DFT results

tetragonal SnAl8 (I4/mmm, tetragonal) | SCAN+rVV10 | volume 17.3 Å³ per atom
triclinic NbMnCdZnO6 (P1, triclinic), spins alternating (100) planes | hybrid DFT (HSE06) | largest spin moment on one atom 3.746 μB
rhombohedral CdMgSSe (R3m, rhombohedral) | DFT (LDA) | computed smallest direct gap 1.129 eV
trigonal In2NSb (P3m1, trigonal) | DFT (LDA) (remark: doubtful: it includes the strain energy of another functional's geometry) | energy of formation -0.02 eV per atom
baddeleyite-type scandium oxide fluoride | DFT-PBEsol (remark: doubtful) | hole mass (harmonic mean over directions) 1.659 m_e
hexagonal FeRe3 (P6_3/mmc, hexagonal) | DFT-PBEsol (remark: doubtful) | largest spin moment on one atom 0.537 μB
infinite-layer SrCuO2 (P4/mmm), at 2 GPa | OFR2 | density of states within about 0.2 eV of the Fermi level 0.174 states/eV per atom | mean Fermi velocity 6.879 10⁵ m/s
UAs2 (Pnma) | DFT-PBEsol | volume 20.6 Å³ per atom [experimental value: UAs2 (P4/nmm): volume = 21.15 Å³/atom (diffraction)]
cubic InKFr2Cl6 (Fm-3m, cubic) | SCAN | computed band gap 4.26 eV
LiSrHfNbO6 (F-43m) | SOGGA11 | static permittivity 124.5
La3In4Ge2 (C2/m) | MACE-MPA-0 (machine-learned potential) | lowest optical phonon at the zone centre (negative if imaginary) 35.35 cm⁻¹
cubic GaCoRuTa (F-43m, cubic) | OFR2 | density of states within about 0.2 eV of the Fermi level 0.370 states/eV per atom | mean Fermi velocity 3.389 10⁵ m/s | spin polarisation near the Fermi level 98.86 % | largest spin moment on one atom 0.925 μB
orthorhombic Rh3ScZr2 (Immm, orthorhombic) | PET-OMat-S (machine-learned potential) | lowest optical phonon at the zone centre (negative if imaginary) 81.98 cm⁻¹
tetragonal CrAs (chromium monoarsenide) (I4_1md, tetragonal), on the lattice of VAs | MS1 | density of states within about 0.2 eV of the Fermi level 0.766 states/eV per atom | mean Fermi velocity 2.222 10⁵ m/s | spin polarisation near the Fermi level -6.30 % | largest spin moment on one atom 2.027 μB [experimental value: unstrained CrAs (MnP type, Pnma): ordered moment = 1.7 μB (for Cr)]
orthorhombic Al3Fe5 (Cmmm, orthorhombic), +1.5% uniaxial strain along [001] | DFT-PBEsol | net moment 0.43 μB per atom
monoclinic In2F3 (C2/m, monoclinic), +1.5% biaxial strain in the (001) plane, other dimensions held | DFT (r2SCAN) | energy relative to the unstrained cell 1.405 meV/atom | mean in-plane stress, positive in tension 1.339 GPa
orthorhombic Fe2MnSi3 (Cmmm, orthorhombic), on the lattice of MnFe2Ge3 | PET-OMat-S (machine-learned potential) | shear modulus (Hill average) 72.73 GPa | Young's modulus (Hill average) 179.3 GPa | Poisson's ratio (Hill average) 0.233 | longitudinal speed of sound in a polycrystal 6.649 km/s | transverse speed of sound in a polycrystal 3.923 km/s | elastic Debye temperature 528.4 K
rhombohedral Zn3Cd2STe4 (R3m, rhombohedral) | PET-MAD-S 1.6 (machine-learned potential) | volume 29.2 Å³ per atom
monoclinic MnCoY2CSi2 (Cm, monoclinic), -3% uniaxial strain along [001] | DFT (r2SCAN) | longest distance from Co to its first shell of neighbours 1.826 Å | mean transverse strain 0.768 %
orthorhombic AuFe8 (Immm, orthorhombic), no spin | WC (remark: doubtful: the cells may differ in a second way, such as a distortion that only some of them made, so their differences needn't come from the stated change) | density of states within about 0.4 eV of the Fermi level 1.530 states/eV per atom
Ca2SiS4 (P21/m) | GLLB-SC | hole mass (harmonic mean over directions) 0.855 m_e
NiAs-type vanadium(II) sulfide | HSEsol | density of states within about 0.2 eV of the Fermi level 0.556 states/eV per atom | mean Fermi velocity 4.548 10⁵ m/s
La3CuPbS7 (P63) | SevenNet-0 (machine-learned potential) | lowest optical phonon at the zone centre (negative if imaginary) 37.13 cm⁻¹
monoclinic W2La8Te4SeS (C2/m, monoclinic) | BEEF-vdW | energy of formation -0.97 eV per atom
monoclinic RuY2LiO6 (C2/m, monoclinic), at 20 GPa | r2SCANh | largest spin moment on one atom 2.066 μB
tetragonal FeCr3S4 (I-42m, tetragonal), on the lattice of Cu3FeS4 | BLYP (remark: doubtful) | density of states within about 0.2 eV of the Fermi level 1.019 states/eV per atom | spin polarisation near the Fermi level 16.17 % | largest spin moment on one atom 2.713 μB
orthorhombic Cu4AgCo3 (Pmm2, orthorhombic) | hybrid DFT (HSE06) (remark: doubtful: it includes the strain energy of another functional's geometry) | energy of formation 0.14 eV per atom
ScAg3As2O8 (C2/m), +0.8% biaxial strain in the (100) plane | hybrid DFT (HSE06) | volume 13.7 Å³ per atom
tetragonal MnLaNP (P4/nmm, tetragonal), -1.5% biaxial strain in the (001) plane | DFT-PBEsol | density of states within about 0.2 eV of the Fermi level 0.411 states/eV per atom | spin polarisation near the Fermi level -23.80 % | largest spin moment on one atom 1.569 μB | magnetocrystalline anisotropy (positive for an easy axis) 0.121 meV/atom | magnetocrystalline anisotropy per volume (positive for an easy axis) 1.368 MJ/m³ | orbital moment of the most magnetic element 0.015 μB
cubic In7Te (Fm-3m, cubic), +1.5% uniaxial strain along [110] | DFT-PBEsol (remark: doubtful: the k-mesh, or the interpolation on it, may be too coarse) | volume 26.8 Å³ per atom
NaLi2Ba3SbBi2 (Ima2) | SevenNet-l3i5 (machine-learned potential) | volume 34.9 Å³ per atom
monoclinic Au6MnHf (C2/m, monoclinic), +1.2% uniaxial strain along [010] | DFT (r2SCAN) | density of states within about 0.2 eV of the Fermi level 0.346 states/eV per atom | spin polarisation near the Fermi level -8.91 % | largest spin moment on one atom 4.444 μB | energy relative to the unstrained cell 0.469 meV/atom | uniaxial stress, positive in tension 0.712 GPa